Calculated properties

PET-OMat-S (machine-learned potential) gives rhombohedral germanium selenide (remark: doubtful: it includes the strain energy of another functional's geometry) a heat of formation of -0.2 eV atom⁻¹. As measured, GeSe (Pnma) has a formation enthalpy of -50.3 kJ/mol (298.15 K, fluorine combustion calorimetry).
r²SCAN predicts that orthorhombic VAgOSe (Pmm2) (remark: doubtful: it includes the strain energy of another functional's geometry) has a heat of formation of -1.0 eV atom⁻¹.
GGA-PBE gives Hg2ZnTe3 (Imm2) (remark: doubtful: it includes the strain energy of another functional's geometry) a heat of formation of -0.2 eV atom⁻¹.
MACE-MPA-0 (machine-learned potential) gives IrCu (Cmmm) a heat of formation of 0.2 eV atom⁻¹.
r²SCAN gives trigonal HfSiC2 (P3m1) (remark: doubtful: it includes the strain energy of another functional's geometry) a heat of formation of -0.2 eV atom⁻¹.
GGA-PBE gives tetragonal Pb2CsBr5 a heat of formation of -1.3 eV atom⁻¹.
GGA-PBE predicts that cubic Nb3Sn (niobium-tin) (Pm-3m) has a heat of formation of -0.1 eV atom⁻¹. As measured, NbSn0.3333 (alloy, Pm-3n) has a formation enthalpy of -21.59 kJ/mol, or -0.1678 eV/atom (298 K, Knudsen effusion mass spectrometry at high temperature).
GGA-PBEsol gives monoclinic NbTaAg2O6 (C2/c) (remark: doubtful: it includes the strain energy of another functional's geometry) a heat of formation of -1.9 eV atom⁻¹.
r²SCAN predicts that trigonal CsBiMo2O8 (cesium bismuth molybdate) (P-3m1) has a heat of formation of -2.1 eV atom⁻¹.
PET-MAD-S 1.6 (machine-learned potential) predicts that trigonal VNb5Ta2N8 (P3m1) has a heat of formation of -0.9 eV atom⁻¹.
LDA gives hexagonal In2NP (P-6m2) a heat of formation of 0.5 eV atom⁻¹.
r²SCAN+rVV10 gives VSSe (P3m1) (remark: doubtful: it includes the strain energy of another functional's geometry) a heat of formation of -0.9 eV atom⁻¹.
MACE-MPA-0 (machine-learned potential) gives triclinic MgCa2H4Sb2O10 (P-1) a heat of formation of -1.9 eV atom⁻¹.
LDA predicts that hexagonal CdPbS2 (P-6m2) (remark: doubtful: it includes the strain energy of another functional's geometry) has a heat of formation of -0.3 eV atom⁻¹.
PET-MAD-S 1.6 (machine-learned potential) gives rhombohedral Sn2Cd2SSe3 (R3m) a heat of formation of -0.5 eV atom⁻¹.
vdW-DF-C09 predicts that orthorhombic Ga2In4YLu (Pmm2) has a heat of formation of -0.5 eV atom⁻¹.